Computed values

[GGA-PBE] PdNi5, (100) film, about 8 Å thick ({110} on the underlying cubic axes), with Co for the outermost Ni: density of states N(E) averaged over approximately EF ± 0.2 eV = 1.304 states/eV per atom, spin polarization ratio near the Fermi energy = -77.20 %, largest local spin magnetic moment μ_spin = 1.949 μB
[PBE0@PBE] orthorhombic ordered GaSe0.5S0.5 [Pmn2_1], (100) facet, thickness t = 9.3 Å: CBM depth below vacuum = 3.5 eV
[PET-OMat-S (machine-learned potential)] orthorhombic Ge2 Ni1 Pd1 [Pmn2_1]: volume per atom = 15 A^3/atom
[r²SCAN] monoclinic Co3 Ni3 S2 Sn4 Te2 [Cm]: formation energy per atom = -0.1 eV atom⁻¹
[GGA-PBE] trigonal Ag1 Cu2 Ni1 [P-3m1]: formation energy per atom = 0.1 eV atom⁻¹
[GGA-PBEsol] rhombohedral C1 Hf2 N4 Ti3 [R3m]: density of states N(E) averaged over approximately EF ± 0.4 eV = 0.341 states/eV per atom
[HSE] monoclinic ordered MoS1.5Se0.5 [P2_1/m]: theoretical band gap Eg = 1.4 eV; vs expt.: MoS1.5Se0.5 (alloy, P63/mmc): optical gap = 1.79 eV (1 layer, photoluminescence)
[MS2] Ge3Si [R3m], (11-20) surface, 4.0 Å film, hydrogen-capped (remark: doubtful: it includes the strain energy of another functional's geometry): surface energy referenced to the bulk and molecular H2 = 0.199 J/m^2